First-principles data

formula  space group  system  method  result  expt.
Cr4Pd  I4/m  double counting: fixed, bands: pbesol, kelvin: 600  PBEsol+DMFT at 600 K with a fixed double counting, paramagnetic  DMFT bandgap Eg in the PM phase 0.0 eV; DMFT quasiparticle mass enhancement m*/mb 1.40; DMFT electronic specific heat coefficient per formula unit 26.5 mJ/(mol K²); largest persistent on-site moment along one axis in the paramagnetic DMFT solution 0.41 Bohr magnetons; max. local √⟨m_z²⟩ (DMFT) 2.07 Bohr magnetons  -
La3Mg6O28Sb7  P-1  -  DFT-HSE06  computed direct band gap 3.12 eV  -
AlAs7Ga6  R3m  -  DFT-HSE06  computed band gap Eg 1.46 eV  -
Cu2IrO5  P1  -  DFT-r2SCAN  maximum local moment m_max 0.71 Bohr magnetons; volume magnetization μ0M 0.13 T; absolute spin polarisation at the Fermi level 11 %  -
AlAsO4  C2221  -  DFT-HSE06  mean atomic volume 16.1 A^3/atom  AlAsO4 (P3121): volume 13.63 Å³/atom (293 K, diffraction)
MgO3Sn  C2/m  non-spin-polarized  DFT-r2SCAN  computed direct band gap 2.44 eV  -
Br2I2Ir  P-1  -  r2SCAN+rVV10  mass density 6.69 g/cm3; decomposition energy ΔEd (compound minus competing phases) 41 meV per atom; cohesion energy 2.91 eV per atom  -
Ge3O5  P21/c  -  DFT-r2SCAN  computed band gap Eg 1.75 eV  -
FeLiO6Si2  C2  -  r2SCAN+U  mass density 2.65 g/cm3; decomposition energy ΔEd (compound minus competing phases) 38 meV per atom  -
V2CuSn  C2/m  -  DFT-r2SCAN  mean atomic volume 15.1 A^3/atom  -
GaNiTe2  C2/m  -  r2SCAN+rVV10  mean atomic volume 24.6 A^3/atom  -
Fe2LiO4Rb  Pna21  -  r2SCAN+U  mass density 3.67 g/cm3; decomposition energy ΔEd (compound minus competing phases) 46 meV per atom  -